HSE06 run on B1 NZr finished: calculated bandgap = 0.00 eV; vs observed: band gap = 0 eV (a metal, no gap)
r2SCAN+rVV10 run on AgBaFTe (space group P4/nmm, tetragonal) finished: theoretical density = 6.65 g cm⁻³, signed distance to the hull of all other phases (positive above) = -57 meV per atom, cohesive energy Ec = 4.41 eV/atom
r2SCAN run on BPd₂ (space group I4₁/amd, tetragonal) finished: theoretical density = 9.39 g cm⁻³, signed distance to the hull of all other phases (positive above) = 158 meV per atom, cohesive energy Ec = 4.92 eV/atom, N(EF) = 0.31 per eV per atom; vs observed: BPd2 (orthorhombic, Pnnm): density = 9.93 g/cm³ (theoretical density from lattice)
r2SCAN run on CILu₂ (space group P6₃/mmc, hexagonal) finished: formation enthalpy = -0.88 eV/atom
r2SCAN run on BaCaPb (space group P6₃/mmc, hexagonal) finished: average volume per atom = 38.2 Å^3/atom
r2SCAN run on Be₂Cu₂Eu₃P₄ (space group P3̄m1, trigonal) finished: magnetic moment = 1.91 μB per atom
PBE run on F₂Ni (space group R3̄m, rhombohedral) finished: average volume per atom = 13.8 Å^3/atom; vs observed: F2Ni (P42/mnm): volume = 11.11 Å³/atom (diffraction)
r2SCAN run on Gd₂H₃N (space group P3̄m1, trigonal) finished: B0 = 124 GPa
r2SCAN+rVV10 run on BiBrTe (space group P3m1, trigonal) finished: calculated Eg (direct) = 1.44 eV; vs observed: smallest direct gap = 0.5 eV (295 K, absorption edge)
r2SCAN run on Mo₃Pa₂Si₄ (space group P2₁/c, monoclinic) finished: average volume per atom = 17.0 Å^3/atom
r2SCAN+rVV10 run on N₂OTe₃Th₃ (space group P4̄m2, tetragonal) finished: average volume per atom = 23.8 Å^3/atom
r2SCAN+U run on MoO₄Ta (space group P4̄2₁m, tetragonal) finished: theoretical density = 7.85 g cm⁻³, signed distance to the hull of all other phases (positive above) = -59 meV per atom
PBE run on AuRb (space group Pm3̄m, cubic), compare: elements finished: volume per atom (PBE) = 36.91 Å^3/atom, PBE formation energy = -0.272 eV/atom; vs observed: volume = 34.41 Å³/atom (293 K, diffraction)
PBE run on Gd₃O₈Rb₃Sr₂ (space group R3̄m, rhombohedral) finished: formation enthalpy = -2.62 eV/atom
r2SCAN run on AuLaSn (space group P6₃/mmc, hexagonal) finished: average volume per atom = 26.9 Å^3/atom
PBEsol run on Mg₃OsSm₂ (space group P4/mmm, tetragonal) finished: average volume per atom = 24.1 Å^3/atom